Calculated properties

formula, method, remark, calculated band gap [eV], experiment
scheelite-type TmVO4, HSE06, 4f levels left out, 4.23, TmVO4 (I41/amd): band gap = 3.7 eV (optical measurement)